First-principles data

Calculations on nickel bromide [No. 166] with DFT (r2SCAN) yield a net magnetic moment μ of 0.67 μB per atom.

Experiment gives NaCrTe2 (P-3m1) a saturation moment per atom of 0.65 μB (single crystal, in a saturating field, 2 K, SQUID magnetometry). With revPBE, we obtain for NaCrTe2 [No. 166] a net magnetic moment μ of 0.75 μB per atom.

Calculations on Mn2As3O10 [No. 11] with DFT (r2SCAN) yield a net magnetic moment μ of 0.60 μB per atom.

With revPBE, we obtain for Li3CoF6 [R-3] a net magnetic moment μ of 0.40 μB per atom.

With DFT (PBEsol), we obtain for Li4Fe4PAs3 [No. 38] a net magnetic moment μ of 0.08 μB per atom.

Calculations on CoPtCu6 [No. 187] with DFT (LDA) yield a net magnetic moment μ of 0.17 μB per atom.

With DFT (LDA), we obtain for Zr2VSnSe8 [No. 164] a net magnetic moment μ of 0.00 μB per atom.

Calculations on GdBi2O4I [No. 123] (at 6 GPa) with DFT (PBEsol) yield a net magnetic moment μ of 0.88 μB per atom.

Calculations on MoSn2S6 [No. 12] (-3.6% biaxial strain in the (001) plane, other dimensions held) with hybrid DFT (HSE06) yield a net magnetic moment μ of 0.22 μB per atom.

Calculations on CaY2CrO6 [R-3] (at 12 GPa) with DFT (LDA) yield a net magnetic moment μ of 0.20 μB per atom.

Experimentally, unstrained Fe0.333Co0.333Ni0.333 (alloy, Fm-3m) has a saturation moment per atom of 1.702 μB (5 K, SQUID magnetometry). Calculations on FeCoNi [No. 156] (+3.6% shear strain between [0001] and [1-100]) with DFT (r2SCAN) yield a net magnetic moment μ of 1.79 μB per atom.

With SCAN, we obtain for Ru3Co [Imm2] (+3% uniaxial strain along [010]) a net magnetic moment μ of 0.33 μB per atom.

With PBE+U, we obtain for EuMn4P12 [No. 204] a net magnetic moment μ of 0.07 μB per atom.

With revTPSS, we obtain for delafossite cuprous chromite (remark: not the ground state) a net magnetic moment μ of 0.75 μB per atom.

With r²SCAN+rVV10, we obtain for Na2CoSnO4 [No. 12] a net magnetic moment μ of 0.38 μB per atom.

With DFT (PBEsol), we obtain for Mo2ReS6 [No. 156] a net magnetic moment μ of 0.03 μB per atom.